Calculated properties

Formula	Space group	System	Method	Remark	Result	expt.
zinc-blende SiGe	-	-	DFT (PBE)	-	cell volume per atom 22 Å³ per atom	-
rock-salt LiBr	Fm-3m	-	PBE+D3	-	total (electronic + ionic) dielectric constant 16	static permittivity = 13.23 (290 K)
AgBiPCl	-	2D slab, isotropic in-plane strain of +1%	MACE-MPA-0 (machine-learned potential)	-	elastic strain energy 0.663 meV atom⁻¹; mean in-plane stress (σxx + σyy)/2 (negative in compression) 0.310 N/m	-
trigonal GeSn3S7Se	P3m1, #156	-	PBE+D3(BJ)	-	orientationally averaged effective hole mass (harmonic average) 0.828 mₑ	-
B1 cadmium(II) telluride	-	(001) in-plane biaxial strain of -0.5%	r2SCAN meta-GGA	-	Fermi-surface average of vF 4.628 10⁵ m/s; elastic strain energy 0.491 meV atom⁻¹; average in-plane stress (tensile positive) -0.531 GPa	-
alpha-cristobalite silicon(IV) oxide	-	(001) in-plane biaxial strain of +1.5%	rigid-ion Morse (force field)	-	cell volume per atom 14 Å³ per atom	unstrained SiO2 (P41212): volume = 14.36 Å³/atom (301 K, diffraction)
monoclinic FeAlN2O8	C2, #5	-	DFT (PBE)	-	Fe-site bond length averaged over the 4 nearest neighbours 1.930 angstrom	-
orthorhombic CrNbO4 (chromium orthoniobate)	Cmcm, #63	-	PET-OMat-S+D3(BJ) (machine-learned potential)	not the ground state	bulk modulus B 88 GPa	CrNbO4 (alloy, P42/mnm): bulk modulus = 180 GPa
trigonal MgHgSe2	P3m1, #156	-	DFT (PBEsol)	-	theoretical E_gap 0.3 eV	-
rhombohedral Mg3InGaO6	R3m, #160	-	DFT (PBEsol)	-	cell volume per atom 12 Å³ per atom	-
hexagonal GeC (germanium carbide)	P-6m2, #187	-	rev-vdW-DF2	-	cell volume per atom 11 Å³ per atom	-
WMoS2Se2	-	2D slab, isotropic in-plane strain of +1.5%	GFN1-xTB (tight binding)	-	CBM effective mass 0.49 mₑ	-
HfTiBN	R3m	+1% biaxial strain in the (0001) plane	PET-MAD-S 1.6 (machine-learned potential)	-	cell volume per atom 12 Å³ per atom	-
Bi2RuAlO6	Fm-3m	-	WC	doubtful	maximum local spin moment 0.404 Bohr magnetons	-
trigonal Al2GaSb2As	P3m1, #156	-	PET-OMat-S (machine-learned potential)	-	E_f -0.2 eV per atom	-
tetragonal Nb2Cr2CN	P4mm, #99	under uniaxial strain of -1.5% in the [100] direction	r2SCAN meta-GGA	-	lattice parameter c 7.320 angstrom; volumetric mass density 7.798 g/cc; ⟨dNN⟩ 2.071 angstrom; minimum distance from C to its nearest neighbors 2.046 angstrom; distance from carbon to the furthest atom in its first coordination sphere 2.290 angstrom; mean transverse strain ε_trans 0.406 %	-